Computed values

Within r²SCAN, Al1 B1 In1 Sb3 in P3m1 is found to have a volume of 27.5 Å³ per atom. Within HSE06, Hf3 Pd2 Ti1 in P4mm (-1.6% biaxial strain in the (001) plane) is found to have a volume of 18.5 Å³ per atom. Pb3 S4 Sn1 in R-3m (at 6 GPa) was studied in HSE06, where its volume equals 24.0 Å³ per atom. Mg2 Pd3 Sc1 in P4/mmm (-1.5% uniaxial strain along [110]) was studied in GGA-PBEsol, where its volume equals 16.1 Å³ per atom. Ba1 N2 V1 in P4/nmm was studied in HISS, where its volume equals 15.0 Å³ per atom. Within GGA-PBEsol, La3 O7 Ta1 in C222_1 is found to have a volume of 14.9 Å³ per atom. Ba2ZnCuAl6 in R-3m was studied in GGA-PBEsol, where its volume equals 22.6 Å³ per atom. Within LDA, As2 Ga3 In1 P2 in P3m1 (at 2 GPa) is found to have a volume of 21.5 Å³ per atom. Within r²SCAN+SOC, Cu2 Na1 in Fd-3m is found to have a volume of 15.2 Å³ per atom. Within PET-OMAD-S (machine-learned potential), N3 Y2 Zr1 in P-3m1 (at 8 GPa) is found to have a volume of 12.8 Å³ per atom. Within HSE06, Ba1 C1 Cs1 F1 O3 in P-6m2 is found to have a volume of 20.0 Å³ per atom. tellurium in R-3 was studied in PET-OMAD-S (machine-learned potential), where its volume equals 32.9 Å³ per atom. In experiments on Te (P3121), the volume is 34.00 Å³/atom (diffraction). B3 Li1 N6 Sr4 in Im-3m was studied in GGA-PBEsol, where its volume equals 14.4 Å³ per atom. Experimentally, B3 Li1 N6 Sr4 (Im-3m) has a volume of 14.80 Å³/atom (diffraction). Ba2 S1 Se1 Te2 in P1 was studied in GGA-PBEsol, where its volume equals 35.1 Å³ per atom. Pd1 Pt1 Se4 in C2/m (-1.5% biaxial strain in the (100) plane) was studied in rVV10, where its volume equals 21.2 Å³ per atom. Within r²SCAN+D3(BJ), NbSn3S2Se6 in P3m1 is found to have a volume of 24.0 Å³ per atom. Within r²SCAN, Ce1 Fe1 Ge3 in I4mm (at 7.5 GPa) is found to have a volume of 16.9 Å³ per atom. Within GGA-PBEsol, Al6P3AsSb2 in P3m1 is found to have a volume of 23.5 Å³ per atom. Cd1 Na2 Se4 Sn1 in I-4 was studied in MACE-MPA-0 (machine-learned potential), where its volume equals 31.6 Å³ per atom. Au1 Ca1 Li1 in Imm2 was studied in GGA-PBEsol, where its volume equals 21.3 Å³ per atom. Ba2 O3 Zn1 in Immm was studied in HSE06, where its volume equals 17.0 Å³ per atom. As measured, Ba2 O3 Zn1 (C2/c) has a volume of 17.36 Å³/atom (diffraction). C1 O1 Sn4 in P2/m was studied in GGA-PBEsol, where its volume equals 19.2 Å³ per atom. tungstic oxide in P-42_1m was studied in TM, where its volume equals 14.2 Å³ per atom. As measured, WO3 (P21/c) has a volume of 13.22 Å³/atom (diffraction). Within HSE06, ZrCu2Ni2Ga in Imm2 (+1% biaxial strain in the (001) plane) is found to have a volume of 13.5 Å³ per atom. Al1 Ti3 Zn2 in Cmmm was studied in r²SCAN+D3(BJ), where its volume equals 15.1 Å³ per atom. Ca3 S8 Sn1 Sr3 in R-3m (+3% uniaxial strain along [11-20]) was studied in r²SCAN, where its volume equals 26.7 Å³ per atom. Within HSE06, Bi1 In1 S2 in C2/m is found to have a volume of 25.8 Å³ per atom. Within HSE06, Na2 P1 S4 Sc1 in P2/m is found to have a volume of 19.3 Å³ per atom. lithium niobate-type magnesium metatitanate (+1% biaxial strain in the (10-10) plane) was studied in LDA, where its volume equals 10.1 Å³ per atom. Experimentally, unstrained MgTiO3 (R-3) has a volume of 10.25 Å³/atom (diffraction). Within PBEsol+U, F6 Ge1 Li1 Rb1 in P312 is found to have a volume of 15.5 Å³ per atom. sulphur hexafluoride in Im-3m (at 8 GPa) was studied in HSE06+D3, where its volume equals 10.8 Å³ per atom. When SF6 (C2/m) at ambient pressure is measured, the volume is 12.64 Å³/atom (diffraction). Within LDA, CsLiO in P4/nmm is found to have a volume of 16.6 Å³ per atom.